DFT results

wurtzite BeO by vdW-DF3-opt2 => cell volume per atom 7 Å³ per atom; vs measured: volume 6.90 Å³/atom (diffraction)